First-principles data

ordered TiAuAl₁.₅Ga₀.₅ (space group Fmmm); PET-MAD-S 1.6 (machine-learned potential); volume 16 Å³/atom
SnTiO₃ (space group P1̄), Pb at the Sn position, site fraction 1/6; HSE; calculated widest gap near the Fermi level 3.453 eV; calculated gap between filled and empty levels 3.453 eV [experiment: undoped SnTiO3 (R-3): band gap 1.82 eV (powder, diffuse reflectance)]
ordered InSe₀.₇₅S₀.₂₅ (space group P3m1); vdW-DF-cx; calculated widest gap near the Fermi level 0.456 eV; calculated gap between filled and empty levels 0.456 eV
Sc₂Pd₃Sn₂ (space group R3m), (112̄0) face, 9.1 Å thick; LDA (remark: doubtful: it includes the strain energy of another functional's geometry); surface energy 1.5 J/m2
Ca₅PdAu₄, thin (110)-oriented layer, approximately 8 Å thick; HSE; work function 2.8 eV
Ca8Rh (space group Fm-3m), (111) surface, 19.1 Å film; r²SCAN; work function 2.9 eV
ScHfZr₂N (space group P2/m), Bi at the Sc position, site fraction 1/6; rev-vdW-DF2 (remark: doubtful: it includes the strain energy of another functional's geometry); substitution energy 0.1 eV
Fe7Al4Ge6 (space group Im-3m), Co substituting for Fe (6-fold site), 1 in 14; r²SCAN+rVV10 (remark: doubtful); density of states within about 0.4 eV of the Fermi level 0.399 states/eV per atom; spin polarisation near the Fermi level -52.65 %; net spin moment of the cell 17.8 μB; largest spin moment on one atom 1.885 μB
Rb₂CdZn₂O₄ (space group C2/m), (110) face, 9.8 Å thick; GGA-PBEsol (remark: doubtful: the cells may differ in a second way, such as a distortion that only some of them made, so their differences needn't come from the stated change); calculated band gap 1.7 eV
Hf₃RhAu₂Al₃ (space group P6̄2m), (101̄0) face, 5.8 Å thick; GGA-PBEsol; surface energy 2.2 J/m2
ScBi₃S₆ (space group R3̄); GGA-PBEsol; lattice constant a 11.57 Å; lattice constant c 13.27 Å
CaAuCuGe₂ (space group I4̄m2), (100) face, 8.5 Å thick; r²SCAN+SOC (remark: doubtful: it includes the strain energy of another functional's geometry); surface energy 1.0 J/m2